r2SCAN run on HfMgN₂ [R-3m, rhombohedral] finished: vibrational Helmholtz energy A_vib at 50 K = 68 meV per atom, vibrational Helmholtz energy A_vib at 100 K = 66 meV per atom, vibrational Helmholtz energy A_vib at 200 K = 58 meV per atom, vibrational Helmholtz energy A_vib at 298 K = 43 meV per atom, vibrational Helmholtz energy A_vib at 600 K = -39 meV per atom, vibrational Helmholtz energy A_vib at 1000 K = -203 meV per atom
r2SCAN+rVV10 and r2SCAN run on Ca3Mg2Cu2Sb4 [P-3m1] finished: Frohlich constant for electrons = 0.547, polaron binding energy E_pol (electron) = 13 meV, m*_pol (electron) = 0.39 m_e, Fröhlich polaron coupling constant for holes = 0.381, hole polaron stabilization energy = 8.8 meV, hole polaron effective mass = 0.22 m_e
r2SCAN+rVV10 run on CaSr₃Te₄ [Cmmm, orthorhombic], at 300 K finished: lattice heat conductivity = 7.2 W/m·K, κ_L (isotopically pure) = 7.3 W/m·K, lattice thermal conductivity κ_L for 100 nm grains = 4.5 W/m·K, phonon thermal diffusivity D_ph = 6.3 mm²/s, ρc_v = 1.13 MJ/(m³ K), heat-capacity-weighted anharmonic linewidth (% of frequency) = 1.1
r2SCAN run on fergusonite LuNbO₄ [C2/c, monoclinic], Lu 4d core level, reference: lutetium, in space group 194 finished: XPS chemical shift = -1.51 eV, ΔBE (initial-state contribution) = -3.51 eV, final-state part of the XPS binding energy shift = 2.00 eV
r2SCAN run on tetragonal spinel LiNbO₄Zn (remark: without LO-TO splitting) finished: highest phonon wavenumber at q = 0 (without LO–TO splitting) = 810 cm⁻¹; vs experiment: highest zone-centre phonon = 816.1 cm⁻¹ (powder, Raman at room temperature)
r2SCAN run on wolframite-type GaO₄Ta finished: specific heat c at T = 300 K = 0.355 J/g·K
r2SCAN+U run on CoMn₂O₄Si [Cm, monoclinic] finished: average phonon frequency of the Co atoms = 150 cm⁻¹, average phonon frequency of the Mn atoms = 175 cm⁻¹, average phonon frequency of the Si atoms = 557 cm⁻¹, average phonon frequency of the O atoms = 452 cm⁻¹
r2SCAN+SOC run on CdSe₅Zn₄ [R3m, rhombohedral] finished: ratio of electrical conductivity to relaxation time at 900 K without doping = 0.0015 ×10¹⁸ per Ω m s
r2SCAN+U run on Ni₂O₄Sr [P2₁/m, monoclinic], at 600 K finished: median group velocity v_g of the heat carriers in the direction of maximum thermal conductivity = 2.4 km/s, median τ of heat-carrying phonons along the κ_max direction = 1.5 ps
r2SCAN+rVV10 run on perovskite BaS₃U finished: average volume per atom = 28 Å^3/atom; vs experiment: volume = 27.70 Å³/atom (100 K, diffraction)
r2SCAN run on CuZnPdO4 [Imma], at 600 K finished: median free path of the heat carriers = 67 nm, median heat-carrier speed = 3.0 km/s, median relaxation time of heat-carrying phonons = 18 ps
r2SCAN+SOC run on Ba₂GeSe₄ [P2₁/m, monoclinic] finished: Seebeck coefficient at zero doping and 900 K with 1/τ(E) ∝ DOS(E) = -119 μV K⁻¹
r2SCAN+U run on Cr₂MnO₈Te [Cmmm, orthorhombic], at 600 K finished: a-axis phonon thermal conductivity κ_ph = 15 W/m·K, κ_lat (b axis) = 11 W/m·K, lattice part of the thermal conductivity along c = 20 W/m·K
r2SCAN+rVV10 run on Te₅Zr [Cmcm, orthorhombic] finished: vibrational Helmholtz energy A_vib at 50 K = 19 meV per atom, vibrational Helmholtz energy A_vib at 100 K = 12 meV per atom, vibrational Helmholtz energy A_vib at 200 K = -18 meV per atom, vibrational Helmholtz energy A_vib at 298 K = -58 meV per atom, vibrational Helmholtz energy A_vib at 600 K = -228 meV per atom, vibrational Helmholtz energy A_vib at 1000 K = -512 meV per atom
r2SCAN+U run on FeHoO₃ perovskite finished: shortest Fe–O distance = 2.00 Å, shortest Ho–O distance = 2.21 Å
r2SCAN+SOC run on CuAu-ordered AsGa₂Sb [P-4m2, tetragonal], electrons (remark: The undoped crystal's own electrons and holes change the coefficient by 10 μV/K or more up to 10¹⁸ per cm³ at 600 K and up to 10¹⁹ at 900 K, and the second set's often at heavier doping and lower temperature too. Those values hang on the gap, and on giving electrons and holes the same relaxation time. r2SCAN usually makes a gap too narrow. HSE06 gives these bands a gap of 0.47 eV) finished: thermopower at 600 K for a doping level of 1e+18 cm⁻³ = -215 μV K⁻¹, thermopower at 600 K for a doping level of 1e+19 cm⁻³ = -193 μV K⁻¹, thermopower at 600 K for a doping level of 1e+20 cm⁻³ = -86 μV K⁻¹
r2SCAN run on FeGeO [Amm2, orthorhombic] (remark: has imaginary modes; without LO-TO splitting) finished: highest phonon wavenumber at q = 0 (without LO–TO splitting) = 451 cm⁻¹
r2SCAN+U run on CoGeO₄Zn [P4₁22, tetragonal], at 600 K finished: a-axis phonon thermal conductivity κ_ph = 7.5 W/m·K, κ_lat (b axis) = 7.5 W/m·K, lattice part of the thermal conductivity along c = 7.9 W/m·K
r2SCAN run on PtRuSb₂Zr₂ [I-42d, tetragonal] finished: static dielectric constant ε_0 = 24
r2SCAN+rVV10 run on ZnTe [P6422], at 300 K finished: grain-interior phonon thermal conductivity parallel to a at 100 nm grain size = 2.3 W/m·K, lattice thermal conductivity κ_L of an individual 100 nm crystallite along the b axis = 2.3 W/m·K, intragranular κ_lat along the c axis (grain size 100 nm) = 3.0 W/m·K
r2SCAN run on GeLaS₃ [P2₁/c, monoclinic], at 600 K finished: lattice heat conductivity = 0.79 W/m·K, κ_L (isotopically pure) = 0.79 W/m·K, lattice thermal conductivity κ_L for 100 nm grains = 0.68 W/m·K, phonon thermal diffusivity D_ph = 0.47 mm²/s, ρc_v = 1.68 MJ/(m³ K), heat-capacity-weighted anharmonic linewidth (% of frequency) = 5.8
r2SCAN run on GaRhY [Pnma, orthorhombic] finished: square root of the per-axis mean-square displacement (MSD) of Y at 298 K = 0.092 Å, square root of the per-axis mean-square displacement (MSD) of Rh at 298 K = 0.095 Å, square root of the per-axis mean-square displacement (MSD) of Ga at 298 K = 0.096 Å
r2SCAN+SOC run on K3NaCr2O8 [P-3m1], electrons (remark: The electrons are so heavy that they may hop rather than move in bands, which the calculation assumes) finished: thermopower at 900 K for a doping level of 1e+18 cm⁻³ = -857 μV K⁻¹, thermopower at 900 K for a doping level of 1e+19 cm⁻³ = -659 μV K⁻¹, thermopower at 900 K for a doping level of 1e+20 cm⁻³ = -460 μV K⁻¹, thermopower at 900 K for a doping level of 1e+21 cm⁻³ = -262 μV K⁻¹
r2SCAN run on InGa7N8 [Cm], at 600 K finished: lattice heat conductivity = 40 W/m·K, κ_L (isotopically pure) = 42 W/m·K, lattice thermal conductivity κ_L for 100 nm grains = 17 W/m·K, phonon thermal diffusivity D_ph = 13 mm²/s, ρc_v = 3.17 MJ/(m³ K), heat-capacity-weighted anharmonic linewidth (% of frequency) = 0.57
r2SCAN+SOC run on Mg₂Sb₂Yb [P-3m1, trigonal] (remark: The undoped crystal's own electrons and holes change the coefficient by 10 μV/K or more up to 10²¹ per cm³ at 300 K, up to 10²¹ at 600 K and up to 10²¹ at 900 K, and the second set's often at heavier doping and lower temperature too. Those values, of which some even have their sign reversed, hang on the overlap, and on giving electrons and holes the same relaxation time. r2SCAN can close a real gap. HSE06 gives these bands a gap of 0.65 eV; The holes are so heavy that they may hop rather than move in bands, which the calculation assumes) finished: intrinsic Seebeck coefficient at 300 K = -62 μV K⁻¹, intrinsic Seebeck coefficient at 600 K = -76 μV K⁻¹, intrinsic Seebeck coefficient at 900 K = -81 μV K⁻¹
r2SCAN+rVV10 run on AgAl5Se8 [P-42m] finished: average on-site force constant of Ag = 57 N/m, average on-site force constant of Al = 169 N/m, average on-site force constant of Se = 137 N/m
r2SCAN+SOC run on YCuZnAs2 [P3m1], electrons (remark: The undoped crystal's own electrons and holes change the coefficient by 10 μV/K or more up to 10¹⁸ per cm³ at 300 K, up to 10¹⁹ at 600 K and up to 10²⁰ at 900 K, and the second set's often at heavier doping and lower temperature too. Those values, of which some even have their sign reversed, hang on the gap, and on giving electrons and holes the same relaxation time. r2SCAN usually makes a gap too narrow. HSE06 gives these bands a gap of 0.37 eV) finished: thermopower at 600 K for a doping level of 1e+18 cm⁻³ = -7 μV K⁻¹, thermopower at 600 K for a doping level of 1e+19 cm⁻³ = -138 μV K⁻¹, thermopower at 600 K for a doping level of 1e+20 cm⁻³ = -238 μV K⁻¹, thermopower at 600 K for a doping level of 1e+21 cm⁻³ = -112 μV K⁻¹
r2SCAN run on Be₃(AsO₄)₂·2H₂O [C2/c, monoclinic] (remark: without LO-TO splitting) finished: highest phonon wavenumber at q = 0 (without LO–TO splitting) = 3668 cm⁻¹
r2SCAN+SOC run on BaGeO3 [P212121], holes (remark: The holes are so heavy that they may hop rather than move in bands, which the calculation assumes) finished: thermopower at 900 K for a doping level of 1e+18 cm⁻³ = 880 μV K⁻¹, thermopower at 900 K for a doping level of 1e+19 cm⁻³ = 682 μV K⁻¹, thermopower at 900 K for a doping level of 1e+20 cm⁻³ = 483 μV K⁻¹, thermopower at 900 K for a doping level of 1e+21 cm⁻³ = 285 μV K⁻¹
HSE06+SOC run on Ag₂HgS₂Se₂Si [C2, monoclinic], electrons finished: thermopower at 600 K for a doping level of 1e+18 cm⁻³ = -370 μV K⁻¹, thermopower at 600 K for a doping level of 1e+19 cm⁻³ = -186 μV K⁻¹, thermopower at 600 K for a doping level of 1e+20 cm⁻³ = -64 μV K⁻¹
r2SCAN+rVV10 run on FLiO₃S [C2/m, monoclinic] finished: average on-site force constant of Li = 68 N/m, average on-site force constant of S = 1344 N/m, average on-site force constant of O = 422 N/m, average on-site force constant of F = 215 N/m
r2SCAN run on BCdLiO₃ [P-1, triclinic] finished: wavenumber of the most intense infrared band = 1202 cm⁻¹, intensity of the strongest infrared line = 1291 km/mol, total infrared intensity = 3992 km/mol, largest ω_LO among the polar modes = 1380 cm⁻¹